Formula & Symmetry & Case & Functional & Remark & Result & experimental value \\
\hline
half-Heusler TiNiSn(110) surface & F-43m, no. 216 & 8.3 Å thick film & MACE-MPA-0+D3(BJ) (machine-learned potential) & - & surface energy per unit area 2.14 J m-2 & - \\
In4AlPAs4 & Imm2, no. 44 & - & PET-OMat-S (machine-learned potential) & - & bulk modulus B_0 53 GPa & - \\
hcp Ti(10-10) surface & - & 15.1 Å thick film & PBEsol & - & average DOS within approximately ±0.2 eV of the Fermi level 1.422 states/eV per atom & - \\
2H-Au(0001) surface & - & 21.9 Å thick film & PBE & - & average DOS within approximately ±0.2 eV of the Fermi level 0.320 states/eV per atom & - \\
ZrHf3O8 & C2/m, no. 12 & - & SCAN & doubtful: it includes the strain energy of another functional's geometry & formation energy -3.85 eV atom⁻¹ & - \\
In2Ga3As5 & R3m & (11-20) surface, 4.1 Å film & PET-MAD-S 1.6 (machine-learned potential) & - & surface energy per unit area 0.49 J m-2 & - \\
CdZnS2 & P3m1 & (11-20) surface, 5.9 Å film & PBEsol & - & E_vac − E_CBM 3.85 eV & - \\
PbCdSTe(11-20) surface & R3m, no. 160 & 4.3 Å thick film & PBE & - & calculated lowest direct bandgap 2.288 eV & - \\
NaReO4 & C2/c & neutral H interstitial, 24-atom cell & PBE & - & M_tot per cell 1 μB; highest spin moment of any atom 0.672 μB & - \\
Ti2AlAs(100) surface & Imm2, no. 44 & 3.4 Å thick film & PBE & - & surface energy per unit area 1.41 J m-2 & - \\
SrBi2O4 & - & ultrathin sheet & PBEsol & - & E_vac − E_CBM 2.08 eV & - \\
Pt3SiGe & Cmcm, no. 63 & - & RPBE & - & average DOS within approximately ±0.4 eV of the Fermi level 0.382 states/eV per atom & - \\
Pd & Fm-3m, no. 225 & substitutional Ga (Ga_{Pd}), 1 out of 27 & PBE & - & substitution energy -2.11 eV & - \\
Ga3In2Sb5 & R3m & neutral Ga-on-Sb antisite (site 1 of 5), 30-atom cell & PBEsol & - & mean outward NN displacement Δr around the defect -0.178 Å; largest host-atom relaxation distance 0.197 Å & - \\
MgZn2O3(010) surface & Imm2, no. 44 & 19.6 Å thick film & PBE+D3 & doubtful: it includes the strain energy of another functional's geometry & surface energy per unit area 1.19 J m-2 & - \\
rhombohedral GeSe & R3m & sheet, 5 layers & optB88-vdW & doubtful & workfunction 5.32 eV & GeSe (Pnma): work function 5.27 eV (photoemission) \\